Simulation summary

hexagonal Ir2SnPb (P-6m2) | DFT-r2SCAN | a 4.059 Å | lattice constant c 5.690 Å | mass per unit volume 14.53 g cm⁻³ | average distance from each atom to its closest neighbor 2.728 Å | mean interatomic distance between lead and its 6 nearest neighbouring atoms 2.768 Å
hexagonal ZrPd2Ga (P6_3/mmc) | DFT-r2SCAN | a 4.293 Å | lattice constant c 8.558 Å | mass per unit volume 9.087 g cm⁻³ | average distance from each atom to its closest neighbor 2.652 Å | mean interatomic distance between gallium and its 6 nearest neighbouring atoms 2.587 Å
CoSn2 (I4/mcm) | DFT-PBEsol | a 6.280 Å | lattice constant c 5.398 Å | mass per unit volume 9.248 g cm⁻³ | average distance from each atom to its closest neighbor 2.701 Å | mean interatomic distance between tin and its 15 nearest neighbouring atoms 3.121 Å; vs experiment: a = 6.361, c = 5.45 Å (tetragonal)
orthorhombic Gd2B3C2 (Cmmm) | DFT-PBEsol | a 3.383 Å | b lattice parameter 13.65 Å | lattice constant c 3.665 Å | mass per unit volume 7.280 g cm⁻³ | average distance from each atom to its closest neighbor 1.777 Å | mean interatomic distance between gadolinium and its 10 nearest neighbouring atoms 2.652 Å
tetragonal HfMn2P2 (I4/mmm) | DFT-r2SCAN | a 3.817 Å | lattice constant c 8.813 Å | mass per unit volume 9.060 g cm⁻³ | average distance from each atom to its closest neighbor 2.331 Å | mean interatomic distance between phosphorus and its 5 nearest neighbouring atoms 2.204 Å
monoclinic LaBr2I (P2_1/m) | DFT-HSE06 | a 8.015 Å | b lattice parameter 4.566 Å | lattice constant c 8.380 Å | mass per unit volume 5.161 g cm⁻³ | average distance from each atom to its closest neighbor 3.148 Å | angle β between the conventional lattice vectors a and c 116.7 deg
Cs3RbK2Bi2 (P3m1) | DFT-HSE06 | a 6.367 Å | lattice constant c 12.10 Å | mass per unit volume 3.832 g cm⁻³ | average distance from each atom to its closest neighbor 3.836 Å | mean interatomic distance between bismuth and its 11 nearest neighbouring atoms 4.022 Å
tetragonal CaLiGa3 (I-4m2) | DFT-r2SCAN | a 4.202 Å | lattice constant c 10.97 Å | mass per unit volume 4.393 g cm⁻³ | average distance from each atom to its closest neighbor 2.669 Å | mean interatomic distance between lithium and its 4 nearest neighbouring atoms 2.583 Å
monoclinic CaCu2Sn2 (C2/m) | DFT-r2SCAN | a 10.92 Å | b lattice parameter 4.223 Å | lattice constant c 4.807 Å | mass per unit volume 6.359 g cm⁻³ | average distance from each atom to its closest neighbor 2.668 Å | angle β between the conventional lattice vectors a and c 107.6 deg; vs experiment: a = 10.943, b = 4.222, c = 4.834 Å (diffraction, on the paper's own axes)
cubic KBaP (F-43m) | DFT-HSE06 | a 7.633 Å | mass per unit volume 3.097 g cm⁻³ | average distance from each atom to its closest neighbor 3.305 Å | mean interatomic distance between potassium and its 4 nearest neighbouring atoms 3.305 Å
monoclinic Sr2AgMg (P2_1/m) | DFT-r2SCAN | a 6.721 Å | b lattice parameter 4.715 Å | lattice constant c 9.517 Å | mass per unit volume 3.588 g cm⁻³ | average distance from each atom to its closest neighbor 3.149 Å | angle β between the conventional lattice vectors a and c 109.3 deg
rhombohedral diindium sulfide (R-3m) | DFT-r2SCAN | a 3.934 Å | lattice constant c 33.87 Å | mass per unit volume 5.744 g cm⁻³ | average distance from each atom to its closest neighbor 2.815 Å | mean interatomic distance between sulfur and its 6 nearest neighbouring atoms 2.843 Å; vs experiment: In2S (phase not stated): density = 5.87 g/cm³